First-principles data

Crystal; Symmetry; Case; Theory; Remark; Result; measured
trigonal selenium; P3₂21, trigonal; -2% equibiaxial strain in (112̄0); PBE+D3(BJ); without LO-TO splitting; maximum zone-center phonon frequency (no LO-TO splitting) 209 cm-1; unstrained Se (trigonal, P3121): highest zone-centre phonon = 237 cm⁻¹ (A1 mode, Raman scattering)
Ga3As2Sb; I-4m2; -; PBE; -; mean atomic volume 25.9 A^3/atom; -
Li₅NCl₂; R3̄m, rhombohedral; -; r2SCAN; -; "softest optical mode frequency at q = 0 (negative if unstable) 104.5 cm-1; average ε∞ 3.384; static refractive index n(0) averaged over directions 1.840; double refraction (ne − no) -0.021"; -
cubic barium zirconate; -; ε_biax = +4.5% in the (001) plane, all other strains zero; GW (G0W0 from PBE); -; calculated smallest valence-to-conduction band gap at the same k-point 4.488 eV; unstrained BaZrO3 (cubic perovskite, Pm-3m): smallest direct gap = 4.86 eV (UV-visible transmittance)
In₃GaSe₃S; -; nanosheet, biaxial strain ε∥ = -1.5%; PBE; -; electron effective mass 0.20 mₑ; -
Y₆SiC₂Pb; P4/mmm, tetragonal; -; PET-OMAD-S (machine-learned potential); -; C44 55.53 GPa; -
TiPBr; P3m1; -; MACE-MPA-0+D3(BJ) (machine-learned potential); -; mean atomic volume 22.7 A^3/atom; -
wurtz-stannite Li₂CdSnS₄; -; +1.5% equibiaxial strain in (010); PBE; -; mean atomic volume 23.8 A^3/atom; unstrained Li2CdSnS4 (Pmn21): volume = 22.48 Å³/atom (296 K, diffraction)
Zr4Nb2C3N3; P3m1; -; WC; -; D(E) averaged from about 0.4 eV below to about 0.4 eV above EF 0.298 states/eV per atom; -
CaMn₂P₂; P3̄m1, trigonal; ferromagnetic order; PBEsol; -; mean atomic volume 16.1 A^3/atom; -
BaPdO2; P4/mmm; -; revTPSS; doubtful; D(E) averaged from about 0.4 eV below to about 0.4 eV above EF 0.402 states/eV per atom; -
MoPt₉; P6̄m2, hexagonal; using the MoRu₉ cell parameters; PBEsol; -; D(E) averaged from about 0.2 eV below to about 0.2 eV above EF 1.363 states/eV per atom; -
breithauptite (nickel antimonide); -; -1% equibiaxial strain in (0001); PBEsol; -; mean atomic volume 16.7 A^3/atom; unstrained NiSb (P63/mmc): volume = 17.22 Å³/atom (diffraction)
MoReSn₂S₈; P3m1, trigonal; +3% equibiaxial strain in (0001); PBE+D3(BJ); -; "lattice parameter a 3.495 Å; c 23.30 Å; ρ 5.230 g/cc; average nearest-neighbor distance 2.530 Å; shortest bond length from Re to its first coordination sphere 2.447 Å; distance from rhenium to the furthest atom in its first coordination sphere 2.448 Å"; -
MgIr₂Al; Fm3̄m, cubic; -; r2SCAN; without LO-TO splitting; maximum zone-center phonon frequency (no LO-TO splitting) 370 cm-1; -
La₃Ru₄Fe₄B₆; Fmm2, orthorhombic; -; PET-OMat-S (machine-learned potential); -; formation energy -0.34 eV/atom; -